Calculated properties

Crystal & Symmetry & Case & Functional & Remark & Result & experiment \\
\hline
Li2Ag4S3 & P-3m1 & - & DFT (LDA) & without LO-TO splitting & top optical phonon 363 cm⁻¹ & - \\
Ba$_{2}$SrTi$_{3}$O$_{9}$ & P3m1, No. 156 & -2% uniaxial strain along [1-100] & MACE-MPA-0+D3(BJ) (machine-learned potential) & - & volume 12.6 Å³ per atom & - \\
NbCu & P4/nmm, No. 129 & - & DFT-PBE & - & density of states within about 0.2 eV of the Fermi level 0.988 states/eV per atom; mean Fermi velocity 3.070 10⁵ m/s & - \\
paratellurite (TeO$_{2}$) & - & - & DFT-PBE & without LO-TO splitting & top optical phonon 727 cm⁻¹ & highest zone-centre phonon 786 cm⁻¹ (single crystal, 85 K, Raman scattering) \\
Ta$_{2}$CrN$_{3}$ & P$\bar{6}$2m, No. 189 & at 9 GPa & DFT-PBEsol & - & net moment 0.24 μB per atom & - \\
Hg$_{2}$ZnTe$_{3}$ & C2, No. 5 & +0.5% uniaxial strain along [100] & r2SCAN+SOC & - & computed smallest direct gap 1.172 eV & - \\
SnGeSiN4 & Cm & -1% biaxial strain in the (001) plane & DFT-PBEsol & - & lattice constant a 10.10 Å; lattice constant b 5.879 Å; lattice constant c 5.902 Å; density 6.356 g/cm³; mean distance to the nearest neighbour 1.892 Å; shortest distance from N to its first shell of neighbours 1.779 Å & - \\
CoRuGeSi & P4mm, No. 99 & -3% biaxial strain in the (110) plane & DFT-PBEsol & - & lattice constant a 3.105 Å; lattice constant c 5.077 Å; density 8.854 g/cm³; mean distance to the nearest neighbour 2.310 Å; shortest distance from Co to its first shell of neighbours 2.276 Å; longest distance from Co to its first shell of neighbours 2.381 Å & - \\